Simulation summary

TiMo8 (010) surface (C2/m, #12), t_film = 4.4 Å by DFT-r2SCAN => work function 4.5 eV
Ir2CoAl4 (R-3m, #166), neutral Al self-interstitial (Al_{i}), simulation box of 28 atoms by PBEsol+DMFT => largest lasting moment of a d shell in the paramagnet 0.183 μB, largest instantaneous moment of a d shell 1.363 μB
SrCoSi (P4/nmm, #129), neutral missing Co atom (V_{Co}), simulation box of 24 atoms by DFT-r2SCAN => mean outward shift of the defect site's first shell of neighbours -0.258 Å, largest shift of a host atom 0.304 Å
In3PAsSb (P-4m2), Ge substituting for In (next to 2 As and 2 P), 1 in 12 by DFT-r2SCAN (remark: doubtful) => substitution energy 1.3 eV
CaLaCuGa, (110) thin film, thickness of about 10 Å, with substitution of the outermost Ca by Mg by HISS => density of states within about 0.2 eV of the Fermi level 0.409 states/eV per atom
Ba3Bi2 (P-3m1, #164) by DFT-PBEsol => volume 45 Å³ per atom
Ru6ZnSi5 (C2/m, #12), Pb-on-Si substitution (Pb_{Si}) (site 1 of 3), substitution level 1/10 by DFT-r2SCAN => lattice constant a 7.272 Å, lattice constant b 12.51 Å, lattice constant c 4.223 Å, mean distance from the doped site to its 8 nearest neighbours 2.669 Å, change in volume per atom 4.157 %
Mg2AgInS4 (010) surface (Cm, #8), t_film = 10.1 Å by DFT-HSE06 => surface energy 0.5 J/m²
Ba2Au3Zn4Ge (P-4m2), neutral Au interstitial, 30-atom cell, from the pure elements by rev-vdW-DF2 (remark: doubtful: it includes the strain energy of another functional's geometry) => defect formation energy 1.3 eV
Sr3Pt7Au2 (C2/m), neutral Pt vacancy (6-fold site), 36-atom cell by HISS => density of states within about 0.4 eV of the Fermi level 0.326 states/eV per atom
Ba3Si2As4 (C2/c, #15) by DFT-HSE06 => volume 31 Å³ per atom [lab value: volume 30.00 Å³/atom (diffraction)]
GdNbO4 (C2/c), (010) surface, 5.5 Å film by DFT-HSE06 => theoretical band gap 5.6 eV [lab value: bulk GdNbO4 (monoclinic fergusonite, C2/c): band gap 4.93 eV (powder, UV-vis diffuse reflectance)]
BeCN2 (110) surface (I-42d, #122), t_film = 10.9 Å by HSEsol => theoretical band gap 5.7 eV
Hf2ZrC2N (11-20) surface (P3m1, #156), t_film = 6.5 Å by DFT-PBEsol => work function 3.3 eV
ordered Ba0.2Sr0.8O (010) surface (C2/m, #12), t_film = 5.5 Å by rigid-ion Morse (force field) => surface energy 1.1 J/m²
ordered TaW0.5Mo2.5N4 (P3m1, #156), vanadium-on-Mo substitution (site 4 of 5), 20% V-doped by DFT-PBEsol => density of states within about 0.4 eV of the Fermi level 0.339 states/eV per atom
SnPb3Se2Te2 (Imm2) by DFT-PBEsol => energy of formation -0.4 eV per atom
Fe3Co2Pt3Ni4 (Pmm2), Ga substituting for Ni (next to 4 Fe, 2 Ni and 6 Pt), 1 in 16 by DFT-r2SCAN => lattice constant a 3.626 Å, lattice constant b 3.728 Å, lattice constant c 10.96 Å, mean distance from the doped site to its 12 nearest neighbours 2.669 Å, change in volume per atom 0.620 %
D0c Pt3Al by DFT-HSE06 => density of states within about 0.4 eV of the Fermi level 0.373 states/eV per atom
Nb4W5Mo (P4/mmm), (110) surface, 9.0 Å film by DFT-PBEsol (remark: doubtful) => density of states within about 0.2 eV of the Fermi level 0.751 states/eV per atom
VNbO4 (P-6m2, #187), neutral missing O atom (Va_{O}) (4-fold site), simulation box of 24 atoms by EV93 => density of states within about 0.4 eV of the Fermi level 0.541 states/eV per atom, spin polarisation near the Fermi level 16.45 %, net spin moment of the cell 3.542 μB, largest spin moment on one atom 1.201 μB
PuI3 (Cmcm), neutral Pu vacancy, 24-atom cell by PBEsol+U+D3(BJ) => net spin moment of the cell 23.89 μB, largest spin moment on one atom 4.884 μB
RhCuSe4 (P2/m, #10) by PET-OMat-S (machine-learned potential) => volume 21 Å³ per atom
Sc4PdCu2Ga (R-3m), (10-10) surface, 4.0 Å film by DFT-HSE06 (remark: doubtful: it includes the strain energy of another functional's geometry) => surface energy 1.5 J/m²
Ca3Pd2Ga3Ge (P-62m, #189) by DFT-r2SCAN => energy of formation -0.6 eV per atom
LaAgSeTe (R-3m, #166), Bi-on-Se substitution (Bi_{Se}), substitution level 1/8 by N12 (remark: doubtful: the moment doesn't fit the electron count, so bands are partly filled on this k-mesh) => net spin moment of the cell 0.768 μB, largest spin moment on one atom 0.146 μB
Au2ZnAl2 (010) surface (Pmmn, #59), t_film = 6.5 Å by HISS+SOC (remark: doubtful: it includes the strain energy of another functional's geometry) => surface energy 1.2 J/m²
ordered Si3.5Ge1.5C2 (R3, #146) by DFT-PBEsol => elastic constant C13 51.64 GPa, elastic constant C33 316.5 GPa, elastic constant C44 90.93 GPa, Poisson's ratio (Hill average) 0.200, Vickers hardness (empirical estimate) 15.34 GPa
TaNbSi (Fmmm, #69), Zr-on-Ta substitution (Zr_{Ta}), substitution level 1/12 by DFT-PBEsol => density of states within about 0.4 eV of the Fermi level 0.649 states/eV per atom
NbNi2Al (P63/mmc), Cd substituting for Al, 1 in 8 by DFT-HSE06 (remark: doubtful: it includes the strain energy of another functional's geometry) => substitution energy 2.1 eV
Ti2Se3 (10-11) surface (R-3c, #167), t_film = 5.2 Å by r2SCAN+SOC (remark: doubtful: it includes the strain energy of another functional's geometry) => surface energy 0.5 J/m²
TiIrPt (P63/mmc, #194) by MACE-MPA-0 (machine-learned potential) => volume 15 Å³ per atom